Computed values

Task: estimate the HSE06 result for SrHF in F-43m.
Answer: theoretical band gap 5.90 eV

Q: What does GW (G0W0@LDA) give for WMoS4 in P-6m2 (-1.5% biaxial strain in the (0001) plane)?
A: The theoretical band gap is 1.31 eV.
As measured, unstrained WMoS4 (alloy, P63/mmc) has a band gap of 1.4 eV (photoluminescence at ambient conditions).

Q: What does PW91 give for Au2AgSn in C2/m (0.5 GPa)?
A: The theoretical band gap is 0.00 eV.

Task: estimate the RPBE result for NiAs-type MoN in P63/mmc (+2% uniaxial strain along [1-100], other dimensions held).
Answer: theoretical band gap 0.00 eV
Experimentally, unstrained MoN (P63mc) has a band gap of 0 eV (a metal, no gap).

Task: estimate the GW (G0W0@PBE) result for SnMoS4 in P-6m2.
Answer: theoretical band gap 0.45 eV

Q: What does GLLB-SC give for tetragonal BaTiO3?
A: The theoretical band gap is 3.83 eV.
As measured, BaTiO3 (P4mm) has a band gap of 3.1 eV (undoped, approximate).

Task: estimate the GW (G0W0@LDA) result for rock-salt BaS (1 GPa).
Answer: theoretical band gap 3.59 eV
Experimentally, BaS (rock salt, Fm-3m) at ambient pressure has a band gap of 3.8 eV (indirect).

Q: What does r2SCAN give for TiCo2Al in P4/mmm (-4.5% axial strain in the [001] direction)?
A: The theoretical band gap is 0.00 eV.

Task: estimate the HSEsol result for SrNiOTe in Cmcm.
Answer: theoretical band gap 0.00 eV

Q: What does HSE06@PBE give for BN in Fmm2 (+0.75% isotropic strain within the (010) plane)?
A: The theoretical band gap is 4.62 eV.
Measurements on unstrained BN (hexagonal, P63/mmc) find a band gap of 6.0 eV.

Q: What does SCAN give for K3MoBr6 in Fm-3m?
A: The theoretical band gap is 2.36 eV.

Task: estimate the PBEsol result for LiMgAs in F-43m (-0.75% axial strain in the [001] direction).
Answer: theoretical band gap 1.23 eV

Q: What does PBE give for PdTe2 in Pbca (1 GPa)?
A: The theoretical band gap is 0.00 eV.
As measured, PdTe2 (C6, P-3m1) at ambient pressure has a band gap of 0 eV (a metal, no gap).

Q: What does rev-vdW-DF2 give for HfSnSe2Te2 in Pm (+1.2% biaxial strain in the (100) plane)?
A: The theoretical band gap is 0.00 eV.

Task: estimate the GLLB-SC result for 4H-SiC (P63mc before relaxation).
Answer: theoretical band gap 3.64 eV
In the lab, SiC (P63mc) shows a band gap of 3.2 eV (4H, 300 K).

Q: What does PBEsol0 give for wurtzite CuI (+1% axial strain in the [0001] direction)?
A: The theoretical band gap is 2.43 eV.
In the lab, unstrained CuI (F-43m) shows a band gap of 3.0 eV (approximate).